We ran DFT (PBEsol) on rhombohedral SnB2TiO6 in R-3, rhombohedral (+1.6% (11-20) biaxial strain, out-of-plane dimension fixed) and found that its strain energy is 4.705 meV per atom and its average of the two in-plane principal stresses (tension taken as positive) is 4.111 GPa.

When hexagonal Sc2ZnAl3 in P6_3/mmc, hexagonal is calculated with HSE06 hybrid DFT, the ΔHf is -0.48 eV/atom.

When orthorhombic WAlSeS3 in Amm2, orthorhombic is calculated with r2SCAN meta-GGA (remark: doubtful: the cells may differ in a second way, such as a distortion that only some of them made, so their differences needn't come from the stated change), the D(E) averaged from about 0.4 eV below to about 0.4 eV above EF is 0.313 states/eV per atom.

In experiments on unstrained Li2Ga (Cmcm), the volume is 15.83 Å³/atom (diffraction). We ran r2SCAN meta-GGA on orthorhombic Li2Ga in Cmcm, orthorhombic (+2% uniaxial strain parallel to [010]) and found that its volume is 15.4 Å³ per atom.

We ran HSE06 hybrid DFT on GeInF5 in C2/c and found that its calculated smallest direct gap is 4.748 eV.

We ran r2SCAN+rVV10 on triclinic Zr2TaNb5O12 in P1, triclinic (remark: doubtful: it includes the strain energy of another functional's geometry) and found that its ΔHf is -2.95 eV/atom.

When trigonal Ba3Hf2TiO9 in P-3m1, trigonal is calculated with DFT (PBEsol), the lowest q = 0 optical phonon frequency ν_opt (minus sign if imaginary) is 85.64 cm-1, the orientationally averaged electronic relative permittivity εr,∞ is 5.286, the lattice thermal conductivity at 300 K, averaged over x, y and z is 5.223 W m⁻¹ K⁻¹, the phonon thermal conductivity perpendicular to the c-axis at 300 K is 5.158 W m⁻¹ K⁻¹, the c-axis phonon thermal conductivity κph at T = 300 K is 5.352 W m⁻¹ K⁻¹ and the isotopically pure lattice thermal conductivity κ_pure at 300 K, averaged over x, y and z is 5.238 W m⁻¹ K⁻¹.

When trigonal Na2SrSe2 in P-3m1, trigonal is calculated with r2SCAN meta-GGA, the largest normal-mode wavenumber at the simulation cell's Brillouin-zone center is 223.1 cm-1.

When monoclinic lithium hexafluorotantalate in C2/m, monoclinic is calculated with PBEsol+U, the calculated smallest direct gap is 6.317 eV.

When tetragonal Al2SiTe in I-42d, tetragonal is calculated with DFT (PBEsol) (remark: doubtful), the me* is 0.33 m_0.

When monoclinic CsI2 in C2/m, monoclinic (shear strain of +2.25% between the [010] and [100] directions) is calculated with MACE-MPA-0+D3(BJ) (machine-learned potential) (remark: without LO-TO splitting), the highest phonon wavenumber at q = 0 (without LO–TO splitting) is 173 cm-1.

We ran DFT-LDA on tetragonal NaKSeO4 in I-4, tetragonal (remark: doubtful: it includes the strain energy of another functional's geometry) and found that its ΔHf is -1.54 eV/atom.

In experiments on unstrained Ti3C2Ge (MAX phase, P63/mmc), the band gap is 0 eV (a metal, no gap). When Ti3C2Ge MAX phase (under biaxial strain of -1.6% in the (0001) plane) is calculated with DFT (PBEsol), the calculated band gap is 0.00 eV.

When rock-salt hafnium(IV) carbide in Fm-3m, cubic (+3% (111) biaxial strain, out-of-plane dimension fixed) is calculated with r2SCAN meta-GGA, the lowest q = 0 optical phonon frequency ν_opt (minus sign if imaginary) is 353.5 cm-1.

We ran r2SCAN meta-GGA on cubic Ir2Si in Fm-3m, cubic and found that its volume is 14.7 Å³ per atom.

We ran HSE06 hybrid DFT on trigonal Ba2Ni3 in P-3m1, trigonal and found that its ΔHf is 0.01 eV/atom.

When hexagonal ordered Mg0.5Zn1.5Ag in P6/mmm, hexagonal is calculated with DFT (PBEsol), the D(E) averaged from about 0.2 eV below to about 0.2 eV above EF is 0.295 states/eV per atom, the G_VRH is 42.22 GPa, the modulus of elasticity (Hill average) is 109.5 GPa, the C11 is 143.0 GPa, the C12 is 56.83 GPa and the C13 is 58.00 GPa.

When tetragonal Hf3CB2 in I4/mmm, tetragonal is calculated with r2SCAN meta-GGA, the density is 11.70 g/cc, the mean nearest-neighbor separation is 2.340 Å, the cell length a is 3.369 Å, the unit-cell parameter c is 14.23 Å and the average distance from the B site to its 6 nearest neighbors is 2.389 Å.

When trigonal elemental sulfur in P3_221, trigonal is calculated with rVV10 (remark: doubtful: it relaxed to a cell whose proportions differ from the given one's by over 8%), the lowest q = 0 optical phonon frequency ν_opt (minus sign if imaginary) is 18.25 cm-1.

We ran r2SCAN meta-GGA on tetragonal Y3Au2Ga in P4/mmm, tetragonal and found that its ρ(300 K) is 40.7 μΩ-cm.

We ran DFT (PBEsol) on monoclinic Na3CrMo2O6 in C2/m, monoclinic (remark: not the ground state) and found that its magnetic moment per atom is 0.25 μ_B/atom.

When orthorhombic Ti3ZnAl2 in Cmmm, orthorhombic is calculated with HSE12s, the volume is 15.9 Å³ per atom.

When orthorhombic WRuCoNi in Pmmm, orthorhombic (under biaxial strain of +3% in the (001) plane) is calculated with PBEsol+SOC, the magnetic moment per atom is 0.16 μ_B/atom.

We ran r2SCAN meta-GGA on monoclinic Cs2BaCaZnSe4 in Cm, monoclinic (under biaxial strain of +2% in the (010) plane) and found that its volume is 37.7 Å³ per atom.

We ran SCAN+rVV10 on hexagonal Ti3AgN in P6_3/mmc, hexagonal and found that its ΔHf is -0.86 eV/atom.

We ran r2SCAN meta-GGA on LuCoH6 in R-3m and found that its total (electronic + ionic) dielectric constant is 40.1.

When tetragonal yttrium orthoniobate in I4_1/a, tetragonal is calculated with WC, the ΔHf is -3.42 eV/atom.

When Cu2SnS3 in Imm2 (+2% biaxial strain in the (001) plane, other dimensions held) is calculated with r2SCAN meta-GGA (remark: without LO-TO splitting), the highest phonon wavenumber at q = 0 (without LO–TO splitting) is 331 cm-1.

When rhombohedral HgGaAsS in R3m, rhombohedral is calculated with HSE06 hybrid DFT, the volume is 24.2 Å³ per atom.

When pyrite-type palladium dinitride is calculated with DFT-LDA, the calculated smallest direct gap is 0.160 eV.

When trigonal MgHg2Zn3Se6 in P3m1, trigonal is calculated with HSE06 hybrid DFT, the ΔHf is -0.75 eV/atom.

We ran evGW@r2SCAN on trigonal ordered ZnS0.25Se0.75 in P3m1, trigonal and found that its calculated band gap is 3.09 eV.